DFT results

We ran MACE-MPA-0 (machine-learned potential) on PtSn (Pm-3m) and found that its ΔE_f is -0.2 eV/atom. Experimentally, PtSn (P63/mmc) has a formation enthalpy of -117.2 kJ/mol (298 K, direct calorimetry). When tetragonal Sc4Rh8Zn2InGa (I4/mmm) is calculated with DFT-PBEsol, the volume is 15 Å³/atom. When hexagonal AlB3N3Sb (P-6m2) (in the unit cell of AlB3N3As) is calculated with r2SCAN+rVV10, the reflectance at 589 nm is 21.77 %, the real part of the complex refractive index at 589 nm is 2.729, the extinction coefficient κ (λ = 589 nm) is 0.218, the real part of the complex refractive index at 193 nm is 2.110 and the extinction coefficient κ (λ = 193 nm) is 1.745. When C15 UIr2 is calculated with DFT-PBEsol (remark: without LO-TO splitting), the ω_max(Γ) is 254 cm-1. We ran PET-MAD-S 1.6 (machine-learned potential) on orthorhombic Mg2Au2Ga (Immm) (biaxially strained by +1% in the (010) plane) and found that its volume is 19 Å³/atom. When hexagonal Zr3NbMg2C2 (P-6m2) is calculated with DFT-r2SCAN, the density of electronic states g(E) within roughly 0.4 eV on either side of the Fermi level is 0.624 states/eV per atom and the relative energy taking the P3m1 atomic ordering with 17% unlike-species pairs as zero is -6.695 meV/atom. When rhombohedral H4SnNCl3 (R3) is calculated with PBEsol+D3(BJ) (remark: doubtful: it relaxed to a cell whose proportions differ from the given one's by over 8%), the volume is 17 Å³/atom. When orthorhombic Nb8Co (Fmmm) (4 GPa) is calculated with DFT-PBEsol, the volume is 16 Å³/atom.